monoclinic Mg1 O4 Sn3 (C2/m) | rVV10 | electron band mass: 0.67 m_0
monoclinic Sc2Te3 (scandium(III) telluride) (P2_1/m) | r2SCAN meta-GGA | formation energy: -1.44 eV/atom
trigonal N4 Y3 Zr2 (P-3m1), neutral V(Y) (6-fold site), 36-atom supercell, referenced to the pure elements | r2SCAN meta-GGA | formation energy: 4.23 eV
trigonal Ge3 Mg4 O16 Sn3 (P3m1), neutral V(O) (next to 3 Ge and 1 Mg), supercell size: 26 atoms | MN15-L | calculated width of the largest electronic gap close to EF: 2.695 eV | calculated HOMO-LUMO energy gap ΔEHL: 2.695 eV
tetragonal Ir1 O4 Rb4 (I4/m) | DFT-LDA (remark: not the ground state) | largest on-site spin moment: 1.529 μ_B
rhombohedral Ba2 La1 O6 Ru1 (R-3), Al(Ru), on 1 of 4 sublattice sites | r2SCAN+rVV10 (remark: not the ground state) | cell spin magnetic moment: 7 μ_B | largest on-site spin moment: 1.453 μ_B
hexagonal Ga1 Ni1 Pt1 Sc1 (10-10) surface (P6_3mc), slab thickness = 14.4 Å | r2SCAN meta-GGA | work function φ: 3.91 eV
trigonal Au1 Rh1 Sn2 (P-3m1) | PET-OMAD-S (machine-learned potential) (remark: without LO-TO splitting) | highest-frequency Γ mode without LO–TO splitting: 201 cm^-1
orthorhombic Au1 Ca1 Sr1 Zn1 (Amm2) | r2SCAN-L | electronic DOS in a window of about ±0.2 eV centered on the Fermi energy: 0.671 states/eV per atom | average band velocity magnitude at EF: 4.176 10⁵ m/s
hexagonal SnTe2 (tin ditelluride) (P6_3mc) | r2SCAN+rVV10 | electronic DOS in a window of about ±0.4 eV centered on the Fermi energy: 0.423 states/eV per atom
tetragonal Au5 Cu1 Y8 Zn2 (I4/mmm) | GGA-PBEsol | mean atomic volume: 22.0 Å³ per atom
orthorhombic Cd3 Se3 Te1 Zn1 (Pmm2), neutral V(Se) (site 1 of 3), 32-atom supercell, referenced to the pure elements | MACE-MPA-0 (machine-learned potential) | formation energy: 2.78 eV
TeAsCl (P3m1), sheet, 2 layers | HSE06+BSE | electron–hole binding energy of the lowest direct excitonic state: 0.301 eV | first bright exciton energy EX: 0.888 eV
MoCr7 (R-3m), Fe substituting for Cr (site 3 of 3), 1 in 28 | r2SCAN meta-GGA (remark: doubtful: the reference from which the result counts may be unsound) | ΔE_sub: -6.52 eV
rhombohedral Al1 In2 O6 Sc1 (R3) | HSEsol | calculated width of the largest electronic gap close to EF: 4.377 eV | calculated HOMO-LUMO energy gap ΔEHL: 4.377 eV
triclinic Al2 In5 P7 (P1), Si(In) (site 2 of 5), on 1 of 10 sublattice sites | HSE06 hybrid DFT (remark: doubtful) | ΔE_sub: 1.46 eV
rhombohedral Ge3 Hf1 N8 Si2 (R3m), neutral Hf(Ge), 28-atom supercell, referenced to the pure elements | HSE06 hybrid DFT (remark: doubtful: it includes the strain energy of another functional's geometry) | formation energy: -3.12 eV
tetragonal Cu4 Ni4 Sr3 (I-42m) | HISS | electronic DOS in a window of about ±0.4 eV centered on the Fermi energy: 0.194 states/eV per atom
trigonal Ga1 Sc3 Zn2 (P-3m1), Zr(Sc) (8-fold site), on 1 of 18 sublattice sites | GGA-PBEsol | ΔE_sub: 0.21 eV
GeO2 (C2/m) | GGA-PBEsol | mean atomic volume: 9.9 Å³ per atom [observed: GeO2 (P42/mnm): volume = 9.26 Å³/atom (diffraction)]
InAl2NAs2 (Cm), (010) surface, 3.7 Å film | MS-PBEl | calculated lowest direct bandgap: 2.133 eV
tetragonal Fe1 Zn2 (001) surface (I4_1/amd), slab thickness = 21.8 Å | r2SCAN meta-GGA | work function φ: 4.37 eV
hexagonal Ca3 Ge2 In3 Rh1 (P-62m) | MACE-MPA-0 (machine-learned potential) | VRH shear modulus G: 33.47 GPa | Hill-averaged Young's modulus: 84.15 GPa | elastic modulus C11: 95.51 GPa | elastic modulus C12: 34.48 GPa | elastic modulus C13: 41.81 GPa | elastic modulus C33: 92.98 GPa
rhombohedral Al1 In1 P1 Sb1 (R3m) | r2SCAN meta-GGA | calculated HOMO-LUMO energy gap ΔEHL: 0.000 eV